First-principles data

Task: estimate the DFT-PBEsol result for SnHfO3 (R3m) (initial space group R3m).
Answer: ⟨ε∞⟩ 5.823, orientationally averaged refractive index in the long-wavelength limit 2.413 and Δn (ne − no) -0.086

Q: What does r2SCAN+D3(BJ) give for K2GeBr4 (C2/m) (under biaxial strain of -0.5% in the (001) plane)?
A: The ⟨ε∞⟩ is 3.747 and the orientationally averaged refractive index in the long-wavelength limit is 1.936.

Q: What does AK13 give for Mg4InGaSb2N8 (Pm)?
A: The ⟨ε∞⟩ is 4.860 and the orientationally averaged refractive index in the long-wavelength limit is 2.204.

Task: estimate the DFT-PBEsol result for K2Rb2SeTe (R3m).
Answer: ⟨ε∞⟩ 3.477, orientationally averaged refractive index in the long-wavelength limit 1.865 and Δn (ne − no) 0.000

Task: estimate the DFT (LDA) result for BaSnWO6 (P312).
Answer: ⟨ε∞⟩ 4.097, orientationally averaged refractive index in the long-wavelength limit 2.024, Δn (ne − no) -0.271 and lowest ω_opt(Γ) (< 0 if imaginary) 71.11 1/cm

Task: estimate the DFT-PBEsol result for CsRbTl2Hg2S4 (P2) (+1% biaxial (001) strain at constant perpendicular cell length).
Answer: ⟨ε∞⟩ 5.199 and orientationally averaged refractive index in the long-wavelength limit 2.280

Q: What does DFT (r2SCAN) give for Sr3Sc2Li2O5Se2 (I4/mmm)?
A: The ⟨ε∞⟩ is 4.329, the orientationally averaged refractive index in the long-wavelength limit is 2.081 and the Δn (ne − no) is 0.003.

Q: What does DFT-PBEsol give for Fr2AsOCl4F (I4mm)?
A: The ⟨ε∞⟩ is 2.917, the orientationally averaged refractive index in the long-wavelength limit is 1.708 and the Δn (ne − no) is -0.084.

Task: estimate the DFT (r2SCAN) result for SbGaSO6 (P312).
Answer: ⟨ε∞⟩ 5.377 and orientationally averaged refractive index in the long-wavelength limit 2.319

Task: estimate the r2SCAN+D3(BJ) result for Ba2Sb2Se5 (P21/c).
Answer: ⟨ε∞⟩ 8.002 and orientationally averaged refractive index in the long-wavelength limit 2.829

Q: What does DFT-PBEsol give for B4AsP3 (Cm)?
A: The ⟨ε∞⟩ is 9.407 and the orientationally averaged refractive index in the long-wavelength limit is 3.067.

Q: What does DFT (r2SCAN) give for Cu4Zn2Si2Se5S3 (P1) (strained +6.75% in shear between [001] and [100]) (remark: doubtful)?
A: The ⟨ε∞⟩ is 7.492 and the orientationally averaged refractive index in the long-wavelength limit is 2.737.

Q: What does DFT (r2SCAN) give for K3BrCl2F6 (C2/m)?
A: The ⟨ε∞⟩ is 2.076 and the orientationally averaged refractive index in the long-wavelength limit is 1.441.

Q: What does DFT-PBEsol give for Ba2Sr2SbBr5 (Immm)?
A: The ⟨ε∞⟩ is 4.429 and the orientationally averaged refractive index in the long-wavelength limit is 2.105.

Measurements on ScN (Fm-3m) find an electronic permittivity of 8.3 (film, spectroscopic ellipsometry) and a refractive index of 2.46.
Q: What does DFT-PBEsol give for h-ScN (P63/mmc) (remark: doubtful)?
A: The ⟨ε∞⟩ is 8.356 and the orientationally averaged refractive index in the long-wavelength limit is 2.891.

Q: What does AK13 give for NaBeN (P63/mmc)?
A: The ⟨ε∞⟩ is 3.781 and the orientationally averaged refractive index in the long-wavelength limit is 1.944.

Task: estimate the DFT-PBEsol result for Cs3SO4H (P-43m).
Answer: ⟨ε∞⟩ 2.735, orientationally averaged refractive index in the long-wavelength limit 1.654 and Δn (ne − no) 0.000

Task: estimate the DFT-PBEsol result for B4P2AsSb (P-4m2) (remark: doubtful).
Answer: ⟨ε∞⟩ 10.36 and orientationally averaged refractive index in the long-wavelength limit 3.218

Task: estimate the DFT (r2SCAN) result for CsYIn2I6 (R3).
Answer: ⟨ε∞⟩ 4.118 and orientationally averaged refractive index in the long-wavelength limit 2.029

Q: What does DFT-PBEsol give for Ca2InSbO6 (C2/m) (under biaxial strain of +0.8% in the (100) plane)?
A: The ⟨ε∞⟩ is 4.358 and the orientationally averaged refractive index in the long-wavelength limit is 2.088.

Task: estimate the DFT-PBEsol result for MgZn3Ge4O12 (C2).
Answer: ⟨ε∞⟩ 3.986 and orientationally averaged refractive index in the long-wavelength limit 1.997

Q: What does DFT-PBEsol give for KNaZnTe2 (I-4m2) (remark: doubtful)?
A: The ⟨ε∞⟩ is 6.696 and the orientationally averaged refractive index in the long-wavelength limit is 2.588.

Task: estimate the DFT-PBEsol result for Al2PSb (Pmc21) (+1.2% uniaxial strain along [001]) (remark: doubtful).
Answer: ⟨ε∞⟩ 10.48 and orientationally averaged refractive index in the long-wavelength limit 3.237

Q: What does DFT (LDA) give for BeMg2ZnS4 (P-42m)?
A: The ⟨ε∞⟩ is 5.000, the orientationally averaged refractive index in the long-wavelength limit is 2.236 and the Δn (ne − no) is -0.035.

Task: estimate the AK13 result for PbZn3Se2Te2 (Amm2).
Answer: ⟨ε∞⟩ 7.653 and orientationally averaged refractive index in the long-wavelength limit 2.766

Q: What does r2SCAN+D4 give for LiSr2AgO4 (P4/mmm) (remark: doubtful)?
A: The ⟨ε∞⟩ is 4.396 and the orientationally averaged refractive index in the long-wavelength limit is 2.097.

Task: estimate the r2SCAN+D4 result for CaCdHgF6 (Imm2).
Answer: ⟨ε∞⟩ 2.689 and orientationally averaged refractive index in the long-wavelength limit 1.640

Task: estimate the r2SCAN+D3(BJ) result for ZnAlInTiO6 (R3).
Answer: ⟨ε∞⟩ 4.532, orientationally averaged refractive index in the long-wavelength limit 2.129 and Δn (ne − no) -0.126

Q: What does DFT-PBEsol give for AgTlInAlF6 (F-43m)?
A: The ⟨ε∞⟩ is 3.506, the orientationally averaged refractive index in the long-wavelength limit is 1.872 and the Δn (ne − no) is 0.000.

Q: What does DFT-PBEsol give for Mg2PN3 (Cmc21)?
A: The ⟨ε∞⟩ is 4.297 and the orientationally averaged refractive index in the long-wavelength limit is 2.073.

Task: estimate the DFT (r2SCAN) result for SrCa5P3At3 (Cm).
Answer: ⟨ε∞⟩ 5.676 and orientationally averaged refractive index in the long-wavelength limit 2.382

Q: What does EV93 give for Na3TeF (Pm-3m) (+1.2% axial strain in the [111] direction)?
A: The ⟨ε∞⟩ is 3.855, the orientationally averaged refractive index in the long-wavelength limit is 1.964 and the Δn (ne − no) is 0.010.